Ta$_3$Si$_5$ (P4/mmm)
functional: PET-OMAD-S (machine-learned potential)
remark: without LO-TO splitting
highest zone-center phonon: 337 cm-1

sodium orthothiostannate (P-42$_1$c), uniaxial strain ∥ [110]: +1%
functional: GGA-PBE
mean transverse strain: -0.176 %

Cs$_2$LiAlI$_6$ (P4/mmm)
functional: PET-MAD-S 1.6 (machine-learned potential)
lowest optical phonon at the zone centre (negative if imaginary): -178.0 cm⁻¹

strontium gallium tantalate (I4/m), -3% [001] uniaxial strain, lateral dimensions fixed
functional: PET-OMat-S (machine-learned potential)
energy relative to the unstrained cell: 10.41 meV/atom
uniaxial stress, positive in tension: -9.239 GPa

Cd$_3$CoMn$_8$O$_{16}$ (C222)
functional: PBE+U
formation energy: -1.9 eV/atom

KNaSe (F-43m)
functional: GW (G0W0@LDA)
calculated band gap: 3.4 eV

manganese(II) metavanadate (C2/m)
functional: LDA
largest spin moment on one atom: 3.903 μB

rhombohedral Sb (R-3m), +0.5% uniaxial strain along [11-20]
functional: r²SCAN
remark: doubtful
density of states within about 0.2 eV of the Fermi level: 0.055 states/eV per atom

YIn$_2$N$_3$ (P-3m1)
functional: GGA-PBE
bulk modulus: 156 GPa

V$_2$Fe$_2$Al$_2$O$_9$ (P2)
functional: PBE+U
formation energy: -2.4 eV/atom

zinc-blende ZnS (F-43m), +1.6% uniaxial strain along [001], other dimensions held
functional: GW (G0W0@PBE)
calculated band gap: 3.0 eV
experimental value: unstrained ZnS (zinc blende, F-43m): band gap = 3.68 eV (direct, bulk)

Li$_2$CoSn$_2$ (I4$_1$/amd)
functional: GGA-PBE
magnetic moment: 0.0 μB/atom

YLuO3 (P63/mmc)
functional: MS2
remark: doubtful: it includes the strain energy of another functional's geometry
formation energy: -3.8 eV/atom

HfZrTi$_2$Si$_4$ (Pm), +3% [010] uniaxial strain, lateral dimensions fixed
functional: GGA-PBEsol
mean distance to the nearest neighbour: 2.556 Å
shortest distance from Si to its first shell of neighbours: 2.459 Å
longest distance from Si to its first shell of neighbours: 2.848 Å

Ruddlesden–Popper SRO327 (I4/mmm), uniaxial strain ∥ [001]: -3.6%
functional: GGA-PBEsol
calculated band gap: 0.0 eV

4H-germanium (P6$_3$/mmc), (10-10) in-plane biaxial strain of -1.5%
functional: GGA-PBEsol
lattice constant c: 12.96 Å
density: 5.366 g/cm³
mean distance to the nearest neighbour: 2.436 Å
shortest distance from Ge to its first shell of neighbours: 2.430 Å
longest distance from Ge to its first shell of neighbours: 2.454 Å
strain normal to the (10-10) plane: 0.754 %
experimental value: unstrained Ge (4-layer polytype, P63/mmc): a = 3.99, c = 13.107 Å (powder X-ray diffraction refinement); unstrained Ge (fcc, Fd-3m): density = 5.32 g/cm³ (293 K)